Calculated properties

DFT-r2SCAN predicts that the Ca-Sc-Rh compound CaScRh<sub>2</sub> in P4/mmm, No. 123 (keeping the CaYRh<sub>2</sub> lattice) (remark: doubtful) has a density of states within about 0.2 eV of the Fermi level of 0.432 states/eV per atom and a mean Fermi velocity of 5.899 10⁵ m/s.
DFT-HSE06 gives Cu3Sb in I4/mmm an energy of formation of 0.0 eV/atom. When Cu3Sb (phase not stated) is measured, the formation enthalpy is -2.5 kcal/mol (298 K).
DFT-PBEsol predicts that molybdenum selenide (MoSe<sub>2</sub>) in Pnnm, No. 58 has a volume of 19 Å³/atom.
PBEsol+D3 predicts that Be<sub>2</sub>Zn<sub>2</sub>Te<sub>3</sub>Se in C2, No. 5 has a hole mass (harmonic mean over directions) of 0.262 m_e.
DFT-HSE06 predicts that anti-Ruddlesden–Popper Ca<sub>4</sub>Bi<sub>2</sub>O (sheared by +6.75% between the [001] and [110] axes) has a mean distance to the nearest neighbour of 2.719 Å, a shortest distance from Ca to its first shell of neighbours of 2.370 Å and a longest distance from Ca to its first shell of neighbours of 2.698 Å.
OFR2 gives the La-Cu-Zn-Ga compound LaCuZnGa<sub>2</sub> in I-4m2, No. 119 a volume of 18 Å³/atom.
DFT (LDA) predicts that TlHgFCl<sub>2</sub> in P2<sub>1</sub>/m, No. 11 (remark: doubtful: it includes the strain energy of another functional's geometry) has an energy of formation of -1.2 eV/atom.
PET-MAD-S 1.6 (machine-learned potential) gives NaN3 in I4/mcm an energy of formation of -0.2 eV/atom. As measured, NaN3 (R-3m) has a formation enthalpy of 21.25 kJ/mol (298 K).
DFT-HSE06 gives the Zr-Ga-Bi compound Zr<sub>2</sub>GaBi<sub>3</sub> in P-4m2, No. 115 a density of states within about 0.2 eV of the Fermi level of 0.342 states/eV per atom.
DFT-r2SCAN predicts that TiW4 in I4/m has a lowest optical phonon at the zone centre (negative if imaginary) of 152.9 cm⁻¹.
DFT-PBEsol predicts that zinc tin telluride (Zn<sub>3</sub>SnTe<sub>4</sub>) in I-42m, No. 121 has a lowest optical phonon at the zone centre (negative if imaginary) of 23.28 cm⁻¹.
DFT-HSE06 gives mercury indium selenide (HgIn<sub>2</sub>Se<sub>4</sub>) in P-42m, No. 111 a calculated band gap of 1.5 eV. Measurements on HgIn2Se4 (I-4) find a band gap of 1.45 eV.
DFT (LDA) gives the La-Ti compound LaTi<sub>3</sub> in Cmmm, No. 65 (remark: doubtful) a mean Fermi velocity of 2.384 10⁵ m/s.
GFN1-xTB (tight binding) predicts that tin silicide (SnSi<sub>5</sub>) in I-4m2, No. 119 (remark: without LO-TO splitting) has a top optical phonon of 455 cm-1.
r2SCAN+SOC predicts that MgBe<sub>7</sub>S<sub>5</sub>Se<sub>3</sub> in P3m1, No. 156 has a calculated band gap of 2.8 eV.
WC gives Ir<sub>2</sub>BiSbP<sub>2</sub> in P2<sub>1</sub>, No. 4 (remark: doubtful: it includes the strain energy of another functional's geometry) an energy of formation of -0.5 eV/atom.